Formula  Symmetry  System  Functional  Remark  Result  expt.
alpha-germanium(II) selenide  -  -  LDA  doubtful  reciprocal of the direction-averaged inverse hole effective mass 0.250 m_e  -
Sb2SSeI2  Pmn2_1  neutral Sb_{S}, 24-atom cell, chemical potentials of the pure elements  MACE-MPA-0+D3(BJ) (machine-learned potential)  -  formation energy E_f 1.33 eV  -
InGaSe2  P-3m1  free-standing 2D crystal, layer count 1  PBEsol+D3(BJ)  doubtful  E_vac − E_CBM 4.53 eV  -
CaMgS2  R-3m  -  WC  -  calculated smallest direct gap 3.399 eV  -
WMo2(001) slab  Fmmm  6.7-Å-thick slab  LDA  -  DOS within ~0.2 eV of E_F 0.956 states/eV per atom  -
Ga3PAs2  Pmn21  (100) surface, 5.9 Å film  PET-MAD-S 1.6+D3(BJ) (machine-learned potential)  -  surface energy σ 0.93 J/m2  -
Na3AgO2  R-3c  -  MACE-MPA-0 (machine-learned potential)  -  elastic stiffness c11 53.22 GPa; elastic stiffness c12 23.07 GPa; elastic stiffness c13 26.24 GPa; elastic stiffness c33 133.1 GPa; elastic stiffness c44 5.97 GPa; highest Γ-point phonon frequency of the simulation cell 549.5 cm^-1  -
LaCo2B2  I4/mmm  -  PBE  -  DOS within ~0.2 eV of E_F 0.428 states/eV per atom  -
Pt3Au(001) slab  C2/c  6.9-Å-thick slab  EAM (force field)  -  surface energy σ 1.07 J/m2  -
HfTiGe2Si2  C2  (100) surface, 8.7 Å film  PBEsol  -  ⟨d_NN⟩ 2.567 Å; extent of the slab's atomic coordinates along the surface normal 6.714 Å; shortest interatomic contact 2.426 Å  -
MgCdZnO3  P3m1  neutral v_{Mg}, 24-atom cell, chemical potentials of the pure elements  AM05  doubtful: it includes the strain energy of another functional's geometry  formation energy E_f 8.22 eV  -
VPtNi  Imm2  -  PBEsol  -  DOS within ~0.2 eV of E_F 0.836 states/eV per atom; mean carrier speed at the Fermi energy 3.468 10⁵ m/s  -
NaFeAs  P4/nmm  neutral Na-on-As antisite, 24-atom cell  r2SCAN+rVV10  -  DOS within ~0.4 eV of E_F 0.571 states/eV per atom; DOS spin polarization near E_F -31.24 %; total magnetization of the cell 22.38 μB; largest local spin magnetic moment μ_spin 2.855 μB  -
GePb2  I-4m2  neutral v_{Pb} (next to 4 Ge), 30-atom simulation cell, Pb-rich chemical potentials  PBEsol  doubtful: it includes the strain energy of another functional's geometry  formation energy E_f 1.58 eV  -
SnSSe  -  Cl substituting for S in a sheet, 8.33% Cl  PBE+D3  doubtful: the k-mesh, or the interpolation on it, may be too coarse  electron work function 5.20 eV  -
Na2MgSn(10-10) slab  P6_3/mmc  13.0-Å-thick slab  PBEsol  -  ⟨d_NN⟩ 3.022 Å; extent of the slab's atomic coordinates along the surface normal 11.95 Å; shortest interatomic contact 2.835 Å  -
PdPt  -  (101)-cut slab, t_film ≈ 11 Å, surface ∥ parent {111}_cubic  PBE  -  DOS within ~0.2 eV of E_F 1.997 states/eV per atom  -
Hf2SiGeO8  P-1  -  PBEsol  -  volume 10.3 Å^3/atom  -
Mn2Fe3  C2/m  -  SevenNet-0 (machine-learned potential)  -  frequency of the lowest Γ-point optical mode (negative values denote imaginary frequencies) 118.9 cm^-1  -
tritantalum pentanitride(001) slab  Cmcm  10.2-Å-thick slab  optB88-vdW  -  E_vac − E_CBM 3.68 eV  -
In2Ga3As5  R3m  -  SevenNet-l3i5 (machine-learned potential)  -  volume 26.1 Å^3/atom  -
α-MgCl2  R-3m  sheet, 2 layers  HSE06@PBE  -  calculated smallest direct gap 7.312 eV  bulk MgCl2 (R-3m): band gap 9.2 eV
ZnHgSTe(11-20) slab  P3m1  8.6-Å-thick slab  PBE  -  ionisation energy 5.56 eV  -
MoWSSe3  P3m1  -  r2SCANh  -  calculated widest gap in the density of states around E_F 1.339 eV; calculated HOMO-LUMO energy gap ΔE_HL 1.339 eV  -
GeSb2STe3  R3m  Bi_{Sb} (next to 6 Te), substitution level 1/8  rev-vdW-DF2  -  a 4.198 Å; avg. dopant–NN distance (6 neighbors) 3.155 Å; relative change in volume per atom 0.549 %  -
AuGaTe2(11-20) slab  R3m  6.7-Å-thick slab  MACE-MPA-0 (machine-learned potential)  -  surface energy σ 0.10 J/m2  -
elpasolite Rb2NaCoF6  -  -  HSE06  -  largest local spin magnetic moment μ_spin 3.290 μB  -
RbPb2AsBr2(11-20) slab  P-6m2  8.6-Å-thick slab  LDA  -  ionisation energy 4.36 eV  -
Al5Ga3Te4Se4  -  neutral Al_{Ga} (next to 1 Al and 3 Se) in a sheet, periodic cell with 32 atoms  PBE  doubtful  E_vac − E_CBM 3.22 eV  -
HfZrTa2O8  Pm  neutral Ta vacancy (site 1 of 2), 24-atom cell  r2SCAN  -  mean radial displacement of the defect's first coordination shell (positive outward) 0.171 Å; maximum displacement of a host atom from its unrelaxed position 0.251 Å  -
rock-salt lead monotelluride(110) slab  -  4.6-Å-thick slab  r2SCAN  -  E_vac − E_CBM 3.55 eV  PbTe (Fm-3m): electron affinity 4.6 eV (photoemission)
Al5InP3As3(010) slab  Cm  17.9-Å-thick slab  MACE-MPA-0 (machine-learned potential)  -  surface energy σ 0.63 J/m2  -